First-principles data

rhombohedral GePTe3 (No. 148); PET-OMAD-S+D3(BJ) (machine-learned potential); volume 25 Å³/atom
trigonal Zr4Si2CN (No. 164); HSE06; volume 16 Å³/atom
tetragonal HfPt2Au intermetallic (No. 139), +1% biaxial strain in the (001) plane; PET-MAD-S 1.6 (machine-learned potential); volume 17 Å³/atom
trigonal sodium indium sulfide (NaInS2) (No. 164); PET-OMAD-S (machine-learned potential); volume 21 Å³/atom [experiment: NaInS2 (R-3m): volume 20.76 Å³/atom (diffraction)]
trigonal sodium strontium oxide (Na2SrO2) (No. 164); r2SCAN; volume 15 Å³/atom
2H-WS2 (P63/mmc), -3% uniaxial strain along [1-100]; r2SCAN+rVV10; volume 18 Å³/atom [experiment: unstrained WS2 (P63/mmc): volume 17.68 Å³/atom (diffraction)]
YInSc2B2N6 (Cm); HSE06; volume 11 Å³/atom
cubic Sr4H5F3 (No. 215); LDA; volume 15 Å³/atom
orthorhombic In2SeBr3Cl (No. 42); HSE06; volume 35 Å³/atom
trigonal GaAl3N2As2 (No. 156); PET-OMAD-S (machine-learned potential); volume 16 Å³/atom
tetragonal Ca6Mg3CdAl2 intermetallic (No. 107); r2SCAN+SOC; volume 29 Å³/atom
CdY2O4 (Cmcm); MACE-MPA-0 (machine-learned potential); volume 14 Å³/atom
rhombohedral Sr2IrCu intermetallic (No. 160); LDA; volume 29 Å³/atom
tetragonal sodium silver bromide (Na2AgBr3) (No. 139); PBEsol; volume 25 Å³/atom
RuWO5 (I4mm); PBEsol; volume 17 Å³/atom
trigonal titanium oxide (Ti6O) (No. 162), +1.2% uniaxial strain along [0001]; r2SCAN; volume 15 Å³/atom [experiment: unstrained Ti6O (P-31m): volume 15.43 Å³/atom (diffraction)]
monoclinic ZnGaSnBi3 intermetallic (No. 5); PBEsol; volume 33 Å³/atom
RhAs2 (P21/c); r2SCAN; volume 17 Å³/atom
tetragonal cadmium magnesium sulfide (Cd4MgS5) (No. 119); SevenNet-l3i5 (machine-learned potential); volume 26 Å³/atom
monoclinic lithium strontium lanthanum selenide (LiSr2LaSe4) (No. 10); PBEsol; volume 28 Å³/atom
Tl5Br3I2 (C2/m); PET-OMAD-S (machine-learned potential); volume 38 Å³/atom
tetragonal lanthanum tantalum arsenide (LaTaAs) (No. 129); HSEsol; volume 22 Å³/atom
orthorhombic Ba2Au2Sn intermetallic (No. 71), -1.5% biaxial strain in the (100) plane; PBEsol; volume 29 Å³/atom
orthorhombic Mg2ScTi3C2Sn2 (No. 69); SevenNet-0 (machine-learned potential); volume 16 Å³/atom